| Formula | Space group | Case | measured | Functional | Remark | Highest Γ-point phonon frequency [1/cm] |
|---|---|---|---|---|---|---|
| alpha-Zr | P6<sub>3</sub>/mmc | - | - | DFT (r2SCAN) | without LO-TO splitting | 145 |
| LiCaBi | F-43m | - | - | DFT (r2SCAN) | without LO-TO splitting | 232 |
| Ga<sub>2</sub>Al<sub>4</sub>PAs<sub>5</sub> | P3m1 | - | - | GFN1-xTB (tight binding) | without LO-TO splitting | 417 |
| Al4Ga4P5As3 | Cm | - | - | PET-OMat-S (machine-learned potential) | without LO-TO splitting | 415 |
| ordered Sn<sub>0.5</sub>Si<sub>0.5</sub>O<sub>2</sub> | Cmmm | applied [100]–[001] shear of +5.4% | - | CHGNet 0.3.0 (machine-learned potential) | without LO-TO splitting | 816 |
| CdCu<sub>3</sub>O<sub>4</sub> | Pm-3m | - | - | revPBE | without LO-TO splitting | 553 |
| PbSnBr<sub>6</sub> | R3 | - | - | PET-OMat-S+D3(BJ) (machine-learned potential) | without LO-TO splitting | 196 |
| HfSTe | - | 2D slab, -1.2% equibiaxial in-plane strain | - | DFT-PBEsol | without LO-TO splitting | 303 |
| PbLaTi<sub>2</sub>O<sub>6</sub> | R32 | - | - | PET-OMat-S (machine-learned potential) | without LO-TO splitting | 658 |
| Sb2Te3 | R-3m | -3% biaxial strain in the (0001) plane | unstrained Sb2Te3 (rhombohedral, R-3m): highest zone-centre phonon 165 cm⁻¹ (Raman spectroscopy) | DFT (LDA) | without LO-TO splitting | 176 |
| TeMoO<sub>6</sub> | Pmm2 | - | - | SevenNet-l3i5 (machine-learned potential) | without LO-TO splitting | 788 |
| Si8C7Ge | Pm | - | - | PET-OMat-S (machine-learned potential) | without LO-TO splitting | 845 |
| CuAu-type NaBi | - | P = 1.5 GPa | - | CHGNet 0.3.0 (machine-learned potential) | without LO-TO splitting | 131 |
| ordered Ge<sub>0.5</sub>Si<sub>0.5</sub>O<sub>2</sub> | Cmmm | applied [001]–[010] shear of +1.5% | - | DFT-PBE | without LO-TO splitting | 846 |
| TaSbSe5 | I4mm | - | - | MACE-MPA-0 (machine-learned potential) | without LO-TO splitting | 253 |
| MoNbN2 | P-6m2 | - | - | DFT-PBE | without LO-TO splitting | 613 |
| ordered Si<sub>0.5</sub>Ge<sub>0.5</sub> | Pmma | - | Si0.5Ge0.5 (diamond-type random alloy, Fd-3m): highest zone-centre phonon 490 cm⁻¹ (film, 300 K, Raman scattering) | PET-OMAD-S (machine-learned potential) | without LO-TO splitting | 477 |
| Ti<sub>2</sub>W<sub>2</sub>VN<sub>5</sub> | I4mm | - | - | PET-OMat-S (machine-learned potential) | without LO-TO splitting | 678 |
| rocksalt GaN | - | ε<sub>biax</sub> = -3% in the (001) plane | unstrained GaN (F-43m): highest zone-centre phonon 552 cm⁻¹ | GFN1-xTB (tight binding) | without LO-TO splitting | 207 |
| MoSe<sub>2</sub> | - | 2D slab | - | revPBE+SOC | without LO-TO splitting | 339 |
| Al<sub>2</sub>S<sub>3</sub> | R-3c | ε<sub>biax</sub> = -3% in the (0001) plane | - | PET-MAD-S 1.6 (machine-learned potential) | without LO-TO splitting | 449 |
| WZ AlAs | - | uniaxially strained by +1.5% along [1-100] | unstrained AlAs (zinc blende, F-43m): highest zone-centre phonon 363 cm⁻¹ (Raman) | CHGNet 0.3.0 (machine-learned potential) | without LO-TO splitting | 221 |
| TaW<sub>2</sub> | Fmmm | ε<sub>biax</sub> = +1.5% in the (001) plane | - | DFT (r2SCAN) | without LO-TO splitting | 194 |
| NiAs-type MnSe | - | uniaxially strained by -1% along [1-100] | - | DFT-PBE | without LO-TO splitting | 195 |
| SnZnTeSe | R3m | - | - | SevenNet-0 (machine-learned potential) | without LO-TO splitting | 191 |
| Na<sub>4</sub>H<sub>3</sub>F | P4/mmm | - | - | DFT-PBEsol | without LO-TO splitting | 895 |
| Ba<sub>2</sub>TiSnO<sub>6</sub> | Fm-3m | - | - | DFT-PBEsol | without LO-TO splitting | 751 |
| CdZnTe2 | P-4m2 | - | - | DFT (LDA) | without LO-TO splitting | 184 |
| pyrite FeS<sub>2</sub> | - | - | highest zone-centre phonon 430 cm⁻¹ (pyrite, cubic, single crystal, 300 K, micro-Raman) | DFT-PBEsol | without LO-TO splitting | 441 |
| ordered Mg<sub>0.5</sub>Zn<sub>0.5</sub>O | P3m1 | P = 10 GPa | - | DFT (r2SCAN) | without LO-TO splitting | 606 |
| MgI<sub>2</sub> | R-3m | - | - | PET-OMat-S+D3(BJ) (machine-learned potential) | without LO-TO splitting | 268 |
| ZrNBr | - | 2D slab, +2% equibiaxial in-plane strain | - | optB88-vdW | without LO-TO splitting | 601 |